Calculated properties

formula  space group  system  theory  remark  result  measured
hexagonal hafnium platinum boride (Hf5Pt3B)  P6_3/mcm, #193  -  r²SCAN+rVV10  -  E_f -0.94 eV/atom  -
orthorhombic Cr2S2Cl  Pnma, #62  -  r2SCAN meta-GGA  -  largest atom-resolved magnetic moment 3.23 Bohr magnetons; saturation magnetisation μ_0M_s 0.00 T; lowest energy among non-FM spin configurations, referenced to FM -25 meV per magnetic atom  -
monoclinic NiC2N2H8(C2O4)  C2/m, #12  -  r²SCAN+rVV10  -  maximum spin polarization of the current over all directions 0.0 %; max. AM spin splitting 0.00 eV; average AM spin splitting 0.000 eV  -
rhombohedral magnesium tantalum carbide (MgTa3C4)  R-3m, #166  -  DFT (PBEsol)  -  E_f -0.36 eV/atom  -
orthorhombic lutetium sesquitelluride  Fddd, #70  -  r²SCAN+rVV10  -  E_f -1.55 eV/atom  -
hexagonal lutetium hafnium tantalum boride (LuHfTaB6)  P6/mmm, #191  -  r2SCAN meta-GGA  -  E_f -0.92 eV/atom  -
triclinic sodium iron oxide (Na4FeO5)  P-1, #2  -  r²SCAN+U  -  density ρ 3.29 g cm⁻³; decomposition energy ΔE_d (compound minus competing phases) 51 meV atom⁻¹  -
orthorhombic CdSiN2  Pna2_1, #33  -  r2SCAN meta-GGA  -  E_f -0.73 eV/atom  -
orthorhombic uranium manganese iron germanide (U3Mn2FeGe3)  Imm2, #44  -  r2SCAN meta-GGA  -  E_f -0.28 eV/atom  -
monoclinic lithium platinate  C2/m, #12  -  r²SCANh  -  computed energy band gap 3.40 eV  band gap = 2.3 eV (UV-visible reflectance)
hexagonal SmIrBi intermetallic  P-62m, #189  -  r2SCAN meta-GGA  4f levels left out  computed energy band gap 0.00 eV  -
Cs2TeI4  P4/mmm  -  r²SCAN+rVV10  -  volume 51.0 A^3/atom  -
rhombohedral nickel(III) fluoride  R-3, #148  -  r²SCAN+U fit to orders, mean field  -  T_C^MFA (total-energy mapping) 99 K  -
NaSi2BO6  P-4  -  r2SCAN meta-GGA  -  E_f -2.75 eV/atom  -
CeHfF7  P21  -  r2SCAN meta-GGA  -  volume 17.0 A^3/atom  -
cubic LuRh2In intermetallic  Fm-3m, #225  -  r2SCAN meta-GGA  -  E_f -0.88 eV/atom  -
BaVO3  Cmc21  -  r²SCAN+U  -  E_f -2.88 eV/atom  -
Cs2FeO(AsO4)  Ama2  -  r²SCAN+U  -  computed energy band gap 3.43 eV  -
rhombohedral nickel chromium oxide (NiCrO3)  R-3, #148  -  r2SCAN meta-GGA  -  E_f -1.76 eV/atom  -
orthorhombic lanthanum aluminum oxide (La3AlO6)  Cmc2_1, #36  -  HSE06 hybrid DFT  -  computed energy band gap 5.84 eV  -
tetragonal AlLiSiS4  I-4, #82  pair: Al Si  PET-MAD, in a cluster expansion on structures that the potential relaxed and DFT didn't  -  disordering temperature T_dis (MLIP-CE) 1449 K; temperature of complete disorder from a cluster expansion fitted to a machine-learned potential 3793 K; cluster-expansion antisite content at 1000 K based on a machine-learning force field 2.9 %; cluster-expansion ordering energy based on a machine-learned interatomic potential 32 meV atom⁻¹  -
rhombohedral protactinium osmium arsenide (Pa2OsAs)  R-3m, #166  -  r2SCAN meta-GGA  -  magnetic moment per atom 0.00 μB/atom  -
tetragonal Th3ON2Te3  P-4m2, #115  -  HSE06 hybrid DFT  -  computed energy band gap 0.33 eV  -
hexagonal hafnium silver boride (Hf5Ag3B)  P6_3/mcm, #193  -  r²SCAN+rVV10  -  magnetic moment per atom 0.00 μB/atom  -